Computed values

Pt (space group Fm-3m, no. 225), pressurized to 10 GPa by DFT-r2SCAN → atomic volume 14.8 A^3/atom [measured: Pt (Fm-3m) at ambient pressure: volume 15.09 Å³/atom (diffraction)]
MgZnSSe (space group P3m1, no. 156) by CHGNet 0.3.0+D3(BJ) (machine-learned potential) (remark: without LO-TO splitting) → top zone-centre optical mode 307 1/cm
CdHgZnTe3 (space group P3m1), -3.6% biaxial strain in the (0001) plane by DFT-PBE → strain energy 20.61 meV atom⁻¹, mean in-plane stress (negative in compression) -2.666 GPa
corundum-type Cr<sub>2</sub>O<sub>3</sub>, under biaxial strain of -1% in the (10-10) plane by r²SCAN+rVV10 → maximum atom-resolved spin moment 2.786 μB [measured: unstrained Cr2O3 (corundum, R-3c): ordered moment 2.8 μB (for Cr, neutron diffraction)]
In<sub>5</sub>AlP<sub>5</sub>As (space group P3m1, no. 156), [1-100] axis strained uniaxially by +2.4% by RPBE → computed electronic band gap 0.62 eV
cubic PbTiO3 (space group Pm-3m) by DFT-PBEsol (remark: doubtful) → effective mass of electrons 0.64 m_e
LiMgPdSn-type RuFeCoSi by DFT-PBEsol → lowest zone-centre optic mode frequency (negative when imaginary) 235.7 1/cm
B4SbP3 (space group P-43m), +1% biaxial strain in the (110) plane by DFT-PBE → effective mass of electrons 0.32 m_e